First-principles data

crystal	space group	case	measured	functional	remark	result
orthorhombic Mo-Ni-Cu-Al compound MoNiCuAl	Pmmm	-0.5% equibiaxial strain in (001)	-	PET-OMAD-S (machine-learned potential)	-	atomic volume 12.8 Å³/atom
tetragonal cadmium zinc oxide CdZnO2	P-4m2	+1% equibiaxial strain in (100)	-	PBE	-	energy difference ΔE with respect to the unstrained lattice 1.345 meV atom⁻¹; average in-plane normal stress (+ tensile, − compressive) 1.613 GPa
wurtzite ZnSe	P63mc	+2% biaxial strain in the (0001) plane	unstrained ZnSe (zinc blende, F-43m): highest zone-centre phonon = 205 cm⁻¹ (powder, 300 K, Raman scattering)	PBEsol	without LO-TO splitting	maximum zone-center phonon frequency (no LO-TO splitting) 211 cm-1
trigonal silver gold iodide Ag3AuI4	P3m1	-	-	PBE+D3(BJ)	-	electron effective mass m* 0.19 m_0
cubic copper fluoride CuF	Fm-3m	-	-	PET-OMAD-S (machine-learned potential)	-	atomic volume 11.1 Å³/atom
rhombohedral indium aluminum phosphide In4AlP5	R3m	-	Al0.2In0.8P (P63mc): band gap = 1.8 eV (nanostructure, 300 K, broad cathodoluminescence peak assigned to the shell)	RPBE	-	theoretical minimum direct energy gap 1.097 eV
monoclinic hafnium sulfide HfS3	P2_1/m	+1.5% equibiaxial strain in (001)	-	r2SCAN+rVV10	-	atomic volume 20.8 Å³/atom
tetragonal indium aluminum phosphide InAlP2	P-4m2	-1% equibiaxial strain in (001)	-	PET-OMAD-S (machine-learned potential)	-	energy difference ΔE with respect to the unstrained lattice 1.447 meV atom⁻¹; average in-plane normal stress (+ tensile, − compressive) -1.024 GPa
trigonal Ru-Pt-Ni compound Ru2PtNi	P3m1	-1.5% equibiaxial strain in (0001)	-	optB88-vdW	-	atomic volume 13.5 Å³/atom
wurtzite GaSb	-	-	-	PET-MAD-S 1.6+D3(BJ) (machine-learned potential)	-	atomic volume 28.4 Å³/atom
tetragonal Cd5SeTe4	I4/mmm	-	-	PBEsol	-	average DOS within approximately ±0.2 eV of the Fermi level 0.432 states/eV per atom
rhombohedral Al5B2As7	R3m	-	-	r2SCAN	-	formation energy per atom -0.29 eV atom⁻¹
orthorhombic manganese selenide MnSe	Cmc2_1	-	MnSe (P63mc): volume = 24.70 Å³/atom (diffraction)	PBEsol	-	atomic volume 23.1 Å³/atom
orthorhombic Sm2Co7AsP3	Pmn2_1	-	-	PBE	-	formation energy per atom -0.76 eV atom⁻¹
HfTi3Si4	Pm	+1.5% biaxial strain in the (001) plane, other dimensions held	-	PBE	-	average nearest-neighbor distance 2.541 Å; smallest first-neighbour distance of titanium 2.594 Å; largest Ti–ligand distance in the first coordination shell 2.857 Å
monoclinic hafnium tantalum carbide HfTaC2	P2/m	under uniaxial strain of +3.6% in the [100] direction	-	vdW-DF	-	atomic volume 12.4 Å³/atom
orthorhombic InB2N3	Amm2	-	-	GLLB-SC	-	theoretical minimum direct energy gap 0.940 eV
monoclinic Rb6ClBr5	C2/m	-0.5% equibiaxial strain in (100)	-	PBEsol	-	hole effective mass m_h* harmonically averaged over directions 1.111 m_0; energy difference ΔE with respect to the unstrained lattice 0.227 meV atom⁻¹; average in-plane normal stress (+ tensile, − compressive) -0.183 GPa
orthorhombic HfGeSi2O8	Cmm2	-	-	GW (G0W0@PBE)	-	theoretical E_g 4.89 eV
hexagonal titanium aluminum nitride Ti2AlN	P6_3/mmc	-1% equibiaxial strain in (10-10)	unstrained Ti2AlN (MAX phase, P63/mmc): band gap = 0 eV (a metal, no gap)	PBEsol	-	theoretical E_g 0.00 eV
HfZrO4	P-4m2	+3.6% uniaxial strain along [001]	-	HSE06@PBE	-	theoretical E_g 6.42 eV
orthorhombic gallium aluminum phosphide GaAl2P3	C222	-	-	PBE0@PBE	-	theoretical minimum direct energy gap 2.918 eV
TaReSe4	P-6m2	at 2 GPa	-	LDA	-	average DOS within approximately ±0.2 eV of the Fermi level 0.719 states/eV per atom
titanium telluride TiTe2	-	two-dimensional crystal	-	r2SCAN+D3(BJ)	without LO-TO splitting	maximum zone-center phonon frequency (no LO-TO splitting) 275 cm-1